Hf2ZrSnO8 (space group P1), +2.4% uniaxial strain along [001], other dimensions held
functional: DFT (r2SCAN)
energy relative to the unstrained cell: 6.062 meV/atom
uniaxial stress, positive in tension: 7.147 GPa

BaSrTiRuO6 (space group P4mm, No. 99), biaxial ε∥ = -0.75%, (110) plane
functional: DFT-PBE
remark: doubtful
magnetic moment: 0.04 μB per atom

intermetallic Fe2PtNi (space group Pmmm, No. 47), (001) biaxial strain, ε∥ = +3%, ε⊥ = 0
functional: DFT (LDA)
density of states within about 0.2 eV of the Fermi level: 0.728 states/eV per atom
mean Fermi velocity: 3.668 10⁵ m/s
spin polarisation near the Fermi level: -44.82 %
largest spin moment on one atom: 2.690 μB

lutetium lead sulfide Lu3PbS4 (space group Pm-3m, No. 221)
functional: DFT-PBE
lowest optical phonon at the zone centre (negative if imaginary): 26.32 cm⁻¹

L12 PtNi3 (space group Pm-3m, No. 221), lattice parameters set to PtCu3 values
functional: PW91
density of states within about 0.2 eV of the Fermi level: 1.658 states/eV per atom
mean Fermi velocity: 2.497 10⁵ m/s
spin polarisation near the Fermi level: -66.44 %
largest spin moment on one atom: 0.726 μB

ordered NiGe0.25Si0.75 (space group R3, No. 146), biaxial ε∥ = -0.5%, (0001) plane
functional: MACE-MPA-0 (machine-learned potential)
volume: 11.6 Å³ per atom

indium aluminum nitride In5AlN6 (space group Cm, No. 8)
functional: GFN1-xTB (tight binding)
volume: 16.5 Å³ per atom

InAlSb2 (space group P3m1)
functional: DFT-PBE
volume: 33.1 Å³ per atom

Ga6AlP2As5 (space group Cm)
functional: DFT-PBE
formation energy: -0.38 eV per atom

SiC3 (space group P-4m2)
functional: rev-vdW-DF2
volume: 8.1 Å³ per atom

cesium lead fluoride CsPbF3 (space group I4/mcm, No. 140)
functional: DFT-PBE
energy relative to the Pm-3m structure: -5.03 meV/atom

intermetallic IrCo2Ni (space group P4/mmm, No. 123), pressure: 16 GPa
functional: DFT-PBE
remark: without LO-TO splitting
highest zone-center phonon: 276 cm⁻¹

GeSn2ZnO4 (space group P4mm, No. 99)
functional: rev-vdW-DF2
density: 5.418 g/cm³
mean distance to the nearest neighbour: 2.112 Å
lattice constant a: 3.816 Å
lattice constant c: 9.248 Å
mean distance from the Ge site to its 4 nearest neighbours: 2.155 Å

gamma-Fe
functional: DFT-PBEsol
remark: not the ground state
magnetic moment: 0.85 μB per atom
measured: Fe (fcc, Fm-3m): saturation moment per atom = 2.5 μB (film, metastable fcc, epitaxial, high-spin, lattice constant 3.65 A)

β-Si3N4, biaxial ε∥ = +1.6%, (11-20) plane
functional: GFN1-xTB (tight binding)
volume: 11.5 Å³ per atom
measured: unstrained Si3N4 (P63/m): volume = 10.40 Å³/atom (295 K, diffraction)

cadmium mercury telluride Cd5HgTe6 (space group C2/m, No. 12), pressure: 4 GPa
functional: revPBE
remark: doubtful
density of states within about 0.4 eV of the Fermi level: 0.288 states/eV per atom